Calculated properties

When B1 Re3 (Cmcm, #63) is calculated with r²SCAN, the V/N is 12.3 A^3/atom. In experiments on it, the volume is 12.21 Å³/atom (diffraction). When CaPtGe2 (Immm) is calculated with r²SCAN, the compression modulus is 100 GPa. We ran HSE06 on orthorhombic YMnO3 (Pnma) and found that its calculated smallest valence-to-conduction band separation at the same k-point is 2.89 eV. In experiments on YMnO3 (P63cm), the optical gap is 1.35 eV (powder, absorption edge). We ran r²SCAN on NaGdPd6O8 (Pm-3) and found that its V/N is 12.0 A^3/atom. We ran r²SCAN on As2 Ga2 Sr1 (P6₃/mmc, #194) and found that its compression modulus is 58 GPa. When SrGa2B2O7 (Cmcm) is calculated with the study of doping limits (r²SCAN, against HSE06's band edges), the n-type Fermi-level pinning position below the conduction band edge is 0.88 eV. When C4 O2 Zr9 (C2/m, #12) is calculated with r²SCAN, the shear modulus is 73 GPa and the Young modulus is 189 GPa. When a neutral v_O center in Cu6 O8 Ta1 (I422, #97) is calculated with r²SCAN, the change in net spin moment caused by a single vacancy is 0.50 μ_B. When half-Heusler MgNiSb (F4̄3m, #216) is calculated with r²SCAN, the shear modulus is 51 GPa and the Young modulus is 128 GPa. We ran r²SCAN on Pt3Au2 (R-3m) and found that its formation energy from the elements is 0.03 eV/atom. When Ca1 Ge2 Rh3 (P6/mmm, #191) is calculated with r²SCAN, the ρ is 8.03 g/cm3, the E_hull (compound itself excluded from the hull) is 11 meV/atom, the cohesive energy is 5.12 eV/atom and the total DOS at the Fermi energy is 0.36 per eV per atom. When Bi1 Sb1 Te1 (Pnma, #62) is calculated with HSE06, the calculated E_g is 0.08 eV.